SevenNet-0 (machine-learned potential) gives trigonal NaO8S2Sc [P-3m1] a formation energy per atom of -2.0 eV per atom. vdW-DF2 gives β-Ga2O3 a volume per atom of 12 A^3/atom. Measurements on it find a volume of 10.44 Å³/atom (273 K, diffraction). vdW-DF predicts that wurtzite CdO [P63mc] (uniaxial strain ∥ [1-100]: -1%) has a total energy per atom referenced to zero strain of 0.266 meV atom⁻¹ and a uniaxial tensile stress (negative in compression) of -0.500 GPa. DFT (PBEsol) predicts that orthorhombic Bi2O5Si [Cmc21] has a formation energy per atom of -1.9 eV per atom. PET-OMAD-S (machine-learned potential) predicts that NiAs-type CuSn ((10-10) in-plane biaxial strain of +2.4%, no out-of-plane cell relaxation) (remark: without LO-TO splitting) has a highest optical phonon frequency at Γ of 201 cm⁻¹. rigid-ion Morse (force field) gives tetragonal magnesium zinc oxide MgZn2O3 [I-4m2] ((001) biaxial strain, ε = +1%) a volume per atom of 12 A^3/atom. hybrid DFT (HSE06) predicts that rhombohedral Al3Ga2N3P2 [R3m] has a lowest optical-branch frequency at the BZ center (negative for an imaginary mode) of 69.96 cm⁻¹. mBJ gives monoclinic scandium yttrium aluminum nitride ScYAl2N4 [P2/m] (keeping the ScInAl2N4 lattice) a calculated bandgap of 1.5 eV. r²SCAN+D3(BJ)-ATM gives orthorhombic silver scandium fluoride Ag2ScF5 [Immm] (keeping the Ag2AlF5 lattice) (remark: without LO-TO splitting) a highest optical phonon frequency at Γ of 872 cm⁻¹. SCAN gives MgIn3 [Pm-3m] a mean density of states in a window of roughly ±0.2 eV centred on EF of 0.341 states/eV per atom and an avg. Fermi velocity vF of 13.73 10⁵ m/s. DFT (PBEsol) gives trigonal Al3AsGaN3 [P3m1] ((0001) biaxial strain, ε = -0.8%) a mean density of states in a window of roughly ±0.2 eV centred on EF of 0.163 states/eV per atom, a total energy per atom referenced to zero strain of 1.581 meV atom⁻¹ and a mean in-plane stress σ∥ (positive = tensile) of -2.146 GPa. DFT (PBEsol) predicts that hexagonal AsLaSb [P-6m2] has a lowest optical-branch frequency at the BZ center (negative for an imaginary mode) of 61.87 cm⁻¹. optPBE-vdW predicts that tetragonal WZnAl2 intermetallic [I-4m2] has a mean density of states in a window of roughly ±0.2 eV centred on EF of 0.147 states/eV per atom. DFT (PBEsol) predicts that tetragonal magnesium zinc oxide MgZn3O4 [P-4m2] has a formation energy per atom of -1.8 eV per atom. hybrid DFT (HSE06) predicts that cubic hafnium niobium oxide HfNb2O7 [Pa-3] (pressurized to 2 GPa) has a calculated bandgap of 5.4 eV. r²SCAN+rVV10 predicts that hexagonal vanadium telluride VTe2 [P-6m2] (remark: without LO-TO splitting) has a highest optical phonon frequency at Γ of 302 cm⁻¹.